First-principles data

LuN (Fm-3m) | DFT-PBEsol | cell parameter a 4.699 angstrom | crystal density 12.10 g/cm^3 | average nearest-neighbor distance ⟨dNN⟩ 2.349 angstrom | shortest nearest-neighbor distance 2.349 angstrom; vs lab value: a = 4.766 Å (diffraction), density 11.59 g/cm³ (NaCl type)
InGaAlAs3 (P3m1) | revPBE | volume per atom 26.6 A^3/atom
GeSi5N8 (I-4), Ga substituting for Si (site 2 of 2), 1 in 10 | DFT-PBE | cell parameter a 6.597 angstrom | c 6.617 angstrom | average distance from the dopant site to its 4 nearest neighbors 1.921 angstrom | ΔV_atom/V_atom 2.251 %
AlTaTe4, atomically thin sheet | DFT-PBEsol | cell parameter a 3.593 angstrom | length of lattice vector b 6.894 angstrom | average nearest-neighbor distance ⟨dNN⟩ 2.759 angstrom | thickness between the outermost atoms 3.483 angstrom | Ta–neighbour distance averaged over the 6 closest atoms 2.780 angstrom
WSiC2 (R3m) | DFT-PBEsol | near-Fermi-level density of states (DOS, window half-width ≈ 0.2 eV) 0.396 states/eV per atom | average Fermi velocity 3.408 10⁵ m/s
NbMoAs4 (C2/m), (100) surface plane, 8.4 Å thick | DFT-PBEsol | near-Fermi-level density of states (DOS, window half-width ≈ 0.2 eV) 0.694 states/eV per atom
Bi2Te3 (dibismuth tritelluride) (R-3m), atomically thin sheet, 3L | DFT (LDA) | energy of cleavage 0.39 J m⁻²
CuSnO2 (P4mm), atomically thin sheet, 2L | PBE+D3(BJ) (remark: doubtful) | energy of cleavage 0.40 J m⁻²